Within r2SCAN, RbCdInI4Br2 (C2) (-1.5% biaxial strain in the (001) plane) is found to have a calculated direct band gap of 2.481 eV.
Within PBEsol, SnMo2Se2Te4 (P3m1) is found to have a density of electronic states g(E) within roughly 0.2 eV on either side of the Fermi level of 0.237 states/eV per atom.
In2AlGaP2As2 (Ima2) was studied in r2SCAN, where its ΔH_f equals -0.45 eV/atom.
Within B3PW91, K4InBrCl4 (Cm) (+2.4% biaxial strain in the (001) plane) is found to have a calculated direct band gap of 4.583 eV.
Within r2SCAN, Cd5Mg3S7Te (Cm) is found to have an electron band mass of 0.21 mₑ.
SnNi3S4 (P-43m) was studied in GAM, where its ΔH_f equals 0.11 eV/atom.
SnBr2I2 (C2/c) (at 1 GPa) was studied in HSE06+D3(BJ), where its calculated direct band gap equals 2.941 eV.
Zr3Rh2Ga4 (P-6) (at 4 GPa) was studied in r2SCAN, where its calculated energy band gap equals 0.00 eV.
Within PET-MAD-S 1.6 (machine-learned potential), PbZn3SSe3 (Pmm2) is found to have a cell volume per atom of 25.2 Å3/atom.
Within PET-OMat-S (machine-learned potential), Fe2Ni (P-3m1) (-3% biaxial strain in the (11-20) plane, other dimensions held) is found to have an elastic strain energy of 25.15 meV per atom and a mean biaxial stress (tension positive) of -11.22 GPa.
Zr3TaNb8 (R3m) (+0.5% biaxial strain in the (10-10) plane) was studied in PBEsol, where its cell volume per atom equals 19.2 Å3/atom.
YAgSn2S4 (P2/m) was studied in LAK (remark: doubtful: it includes the strain energy of another functional's geometry), where its ΔH_f equals -0.92 eV/atom.
TaW5Mo4 (P4/mmm) (+3% biaxial strain in the (001) plane) was studied in rSCAN, where its optical reflectance for 589 nm light equals 58.10 %, its index of refraction at 589 nm equals 3.789, its optical constant k at λ = 589 nm equals 3.638, its index of refraction at 193 nm equals 1.042 and its optical constant k at λ = 193 nm equals 3.171.
Within r2SCAN, W2AlC (P63/mmc) is found to have a ΔH_f of 0.01 eV/atom.
Within PET-OMat-S (machine-learned potential), MgZn3Se4 (P3m1) is found to have a bulk modulus B of 52 GPa.
Within PBEsol, Ca2Ti2O5 (P4/mmm) is found to have a C33 of 189.8 GPa, a C44 of 47.86 GPa, a Poisson's ratio from the Hill-averaged bulk and shear moduli of 0.296, a polycrystalline longitudinal sound velocity of 7.901 km/s, a shear sound speed (polycrystalline) of 4.251 km/s and a Debye characteristic temperature from elastic data of 619.0 K.
SrAgSn (P-62m) was studied in vdW-DF2, where its ΔH_f equals -0.46 eV/atom.
Within PET-OMat-S (machine-learned potential), YRu3AlBi (P-6m2) (remark: without LO-TO splitting) is found to have a top zone-centre optical mode of 389 cm-1.
Within LDA+U, NaMn3O6 (C2/m) is found to have a maximum atom-resolved spin moment of 3.391 μ_B.
Within PBEsol, D019 Fe3Ga (P63/mmc) (+3% biaxial strain in the (0001) plane) is found to have a mean biaxial stress (tension positive) of 9.372 GPa.
Within HSE06, MgCdZn2O4 (Pmm2) is found to have a calculated direct band gap of 2.300 eV.
Within MACE-MPA-0 (machine-learned potential), lanthanum gallate (Imma) is found to have a cell volume per atom of 12.1 Å3/atom. Experimentally, LaGaO3 (Pnma) has a volume of 11.74 Å³/atom (diffraction).
Within PBEsol, MgLa3N (Pmmm) is found to have a Debye characteristic temperature from elastic data of 217.5 K.
Within r2SCAN, vanadium monotelluride (Cmcm) is found to have a maximum atom-resolved spin moment of 2.282 μ_B.